Computed values

DFT-PBE predicts that a (0001)-oriented rhombohedral In2O3 surface (12.1-Å-thick slab) has a calculated E_g of 1.11 eV. Experiment gives bulk In2O3 (corundum type, R-3c) a band gap of 3.0 eV (approximate).

DFT-PBEsol gives a (11-20)-oriented InAl2N2P surface [P3m1] (5.2-Å-thick slab) a calculated E_g of 0.52 eV.

HSE06@PBE predicts that zinc-blende CdSe [F-43m] has a calculated E_g of 1.31 eV. Experiment gives CdSe (F-43m) a band gap of 1.7 eV (zincblende, 300 K).

DFT-HSE06 predicts that BaSnZr2O6 [Pmm2] has a calculated E_g of 3.92 eV.

DFT-PBE predicts that ordered Mg0.5Zn0.5Se [P63mc] has a calculated E_g of 1.57 eV.

DFT-PBEsol gives a (110)-oriented ordered Sc0.6In0.4N surface [I4/mmm] (6.8-Å-thick slab) a calculated E_g of 1.21 eV.

DFT-HSE06 gives ScInGe2O7 [C2] a calculated E_g of 4.46 eV.

DFT-HSE06 predicts that In4B2AsP5 [Cm] has a calculated E_g of 0.88 eV.

HSE06@PBE gives a 2D sheet of Janus SnSSe (thickness of 4 layers) a calculated E_g of 1.07 eV. Experiment gives SnSSe (alloy, P-3m1) a band gap of 1.59 eV (nanostructure, diffuse reflectance).

AM05 predicts that a (001) film of ZrGeO4 (about 10 Å thick, with S for the outermost O) has a calculated E_g of 1.06 eV.

DFT-r2SCAN predicts that a (001)-oriented rutile SnO2 surface [P42/mnm] (4.8-Å-thick slab) has a calculated E_g of 0.93 eV. When bulk SnO2 (P42/mnm) is measured, the band gap is 3.6 eV (bulk).

rSCAN predicts that a (001)-oriented WMo2Si6 surface [C222] (6.6-Å-thick slab) has a calculated E_g of 0.00 eV.